Computed values

L10 NiFe, biaxial ε∥ = +2%, (001) plane
functional: EAM (force field)
strain energy per atom: 3.481 meV per atom
average in-plane normal stress (+ tensile, − compressive): 2.429 GPa

Ba3TaZr2O9 in #123
functional: MACE-MPA-0 (machine-learned potential)
remark: without LO-TO splitting
maximum zone-center phonon frequency (no LO-TO splitting): 631 cm-1

CrMn4Co10Si5 in #166
functional: PBE
volume: 11.1 Å³ per atom

CaCu5-type LaNi5 in P6/mmm, +0.5% biaxial strain in the (0001) plane
functional: PBEsol
strain component in the direction normal to (0001): -0.375 %

L12 MnPt3 in Pm-3m
functional: r2SCAN+rVV10
formation energy: -0.52 eV/atom

Zn4ZrSb2As2 in #123
functional: PBEsol
B0: 70 GPa

Au6SnSb in Pmm2
functional: rev-vdW-DF2
formation energy: 0.03 eV/atom

wurtzite GaN in P63mc
functional: r²SCAN
volume: 11.4 Å³ per atom
experiment: volume 11.52 Å³/atom (diffraction)

CuCrO2 (cuprous chromite) in #12
functional: optB86b-vdW
net magnetic moment μ: 0.00 μ_B/atom

HfTiC2 in P4/mmm
functional: r²SCAN
formation energy: -1.04 eV/atom

Sc3In2Al3N8 in Cm, +2.25% biaxial strain in the (010) plane
functional: PBE
orientationally averaged effective hole mass (harmonic average): 0.510 mₑ
strain energy per atom: 9.101 meV per atom
average in-plane normal stress (+ tensile, − compressive): 5.661 GPa

Hf2ZrCr2N5 in #160, biaxial ε∥ = +0.5%, (0001) plane
functional: PBEsol
DOS within ~0.2 eV of EF: 0.315 states/eV per atom
spin polarisation near the Fermi level: -10.04 %
maximum local spin moment: 2.386 Bohr magnetons
strain energy per atom: 0.756 meV per atom
average in-plane normal stress (+ tensile, − compressive): 2.518 GPa

TiSiC2 in #156, under 6 GPa pressure
functional: PBEsol
remark: doubtful
orientationally averaged effective hole mass (harmonic average): 0.701 mₑ

B1 indium nitride
functional: PW91
remark: without LO-TO splitting
maximum zone-center phonon frequency (no LO-TO splitting): 251 cm-1
experiment: InN (F-43m): highest zone-centre phonon 457 cm⁻¹ (film, Raman scattering)

Fe9Pt2Ni in #123
functional: EAM (force field)
remark: doubtful: it relaxed to a cell whose proportions differ from the given one's by over 8%
volume: 11.5 Å³ per atom

Rb2PtCl4 (rubidium tetrachloroplatinate) in #123, uniaxial strain ∥ [110]: +1%
functional: PBEsol
lattice parameter a: 7.168 angstrom
c-axis lattice parameter: 4.387 angstrom
density: 3.742 g cm⁻³
average nearest-neighbor distance ⟨dNN⟩: 2.603 angstrom
shortest Cl–X distance (X in the first shell): 2.306 angstrom
longest Cl–X distance (X = first-shell neighbor): 2.306 angstrom

TlBiSe2 in R-3m
functional: vdW-DF-cx
calculated E_gap: 0.20 eV

alpha-LiH2N in I-4, -3% biaxial strain in the (110) plane
functional: r²SCAN
remark: doubtful
orientationally averaged effective hole mass (harmonic average): 3.622 mₑ

Fe6PtCu in P4/mmm, on the lattice of Fe6PtAu
functional: vdW-DF-cx
DOS within ~0.2 eV of EF: 1.069 states/eV per atom
spin polarisation near the Fermi level: -65.35 %
maximum local spin moment: 2.710 Bohr magnetons

Cu7Ni in Fm-3m
functional: GFN1-xTB (tight binding)
vL (polycrystal): 3.597 km s⁻¹
speed of sound (shear waves, polycrystal): 1.551 km s⁻¹
Debye temperature (elastic): 218.5 K

In3GaSe3S, free-standing 2D crystal, under an in-plane biaxial strain of +1.5%
functional: PBEsol
CBM depth below vacuum: 4.63 eV

Cu2NCl in P3m1
functional: PET-OMat-S (machine-learned potential)
lowest zone-centre optic mode frequency (negative when imaginary): 56.91 cm-1

ordered PdGe0.5Si0.5 in #11, sheared by +1.5% between the [001] and [100] axes
functional: PBEsol
DOS within ~0.2 eV of EF: 0.287 states/eV per atom
strain energy per atom: 0.998 meV per atom
tangential stress: 1.418 GPa

CdScGaC2 in #115
functional: PBEsol
volume: 15.5 Å³ per atom

PbZrO2Se in #123, under 3 GPa pressure
functional: PBEsol
volume: 18.1 Å³ per atom

GaAlO3 in #155
functional: PW91
remark: doubtful
orientationally averaged effective hole mass (harmonic average): 1.524 mₑ

antifluorite Mg2Ge in Fm-3m, at 1.5 GPa
functional: LDA
remark: doubtful: the gap is so narrow that the bands may be inverted
orientationally averaged effective hole mass (harmonic average): 0.174 mₑ
experiment: Mg2Ge (CaF2 type, Fm-3m) at ambient pressure: hole mass 0.31 m_e (single value for the two degenerate upper valence bands)

RbAu3Se2 in P-3m1, +3.6% biaxial strain in the (0001) plane, other dimensions held
functional: LDA+SOC
average electron effective mass: 0.32 mₑ

CaMgB8 in Pmn21, -1.5% biaxial strain in the (001) plane
functional: r²SCAN
calculated E_gap: 0.18 eV

Al3P2As in #156, +2.4% biaxial strain in (0001), no Poisson relaxation
functional: PBE0@PBE
calculated direct band gap: 3.519 eV

PtCoB2 in #119, biaxial ε∥ = +1%, (001) plane
functional: PBE
DOS within ~0.2 eV of EF: 0.271 states/eV per atom
strain energy per atom: 1.403 meV per atom
average in-plane normal stress (+ tensile, − compressive): 2.687 GPa

Pb3Fe2CrO8 in #4
functional: r²SCAN
maximum local spin moment: 4.040 Bohr magnetons